ScInN2 [P3m1], superlattice with 1/1 periodicity / HSEsol / calculated band gap 2.5 eV
YGe2 [P6/mmm] / PBEsol / density of states within about 0.4 eV of the Fermi level 0.457 states/eV per atom
MoWS2Se2 [P-6m2], superlattice with 1/1 periodicity / GFN1-xTB (tight binding) (remark: doubtful: it relaxed to a cell whose proportions differ from the given one's by over 8%) / elastic constant C33 90.27 GPa / elastic constant C44 12.03 GPa / highest zone-centre vibration of the computed cell 398.0 cm⁻¹ / Poisson's ratio (Hill average) 0.251
HfZrNb2Se8 [P2/m] / r2SCAN+D3(BJ) / energy of formation -1.2 eV per atom
Hf2SO [P-6m2] / optB88-vdW / energy of formation -2.0 eV per atom
Pt [Fm-3m] / PBE / Drude plasma energy (mean over directions) 8.482 eV / resistivity times mean free path, ρλ (mean over directions) 3.591 10⁻¹⁶ Ω m² [measured: plasma energy 5.1 eV]
AlGaN2 [P3m1], superlattice with 1/1 periodicity / HSE06@PBE / calculated band gap 4.2 eV
MoS2, sheet / rSCAN / electron affinity 4.3 eV
BiOCl [P4/nmm] / TPSS / volume 20 Å³ per atom [measured: volume 18.49 Å³/atom (293 K, diffraction)]
GaSe, freestanding sheet, two monolayers stacked with a 180° twist, selenium over hollow sites / PBE+D3(BJ) / binding energy of the two layers 0.294 J/m²
SnS2, freestanding sheet, 2L, parallel, top-layer S over bottom-layer Sn / rVV10 / calculated smallest direct gap 1.489 eV
SrBaHfZrO6 [P4mm], superlattice with 1/1 periodicity / PBE0@PBE / calculated band gap 6.0 eV
MoO3 [P4/nmm] / PBEsol / energy of formation -2.0 eV per atom [measured: MoO3 (orthorhombic, Pnma): formation enthalpy -745.17 kJ/mol (298.15 K, combustion calorimetry)]
4H-Au [P6_3/mmc] / EAM (force field) / volume 17 Å³ per atom [measured: Au (Fm-3m): volume 16.88 Å³/atom (293 K, diffraction)]
Nb6InPt [Pm-3], superlattice with 1/1 periodicity / rev-vdW-DF2 / density of states within about 0.4 eV of the Fermi level 1.146 states/eV per atom
GaBP2O8 [P-4], superlattice with 2/2 periodicity / PBEsol / volume 12 Å³ per atom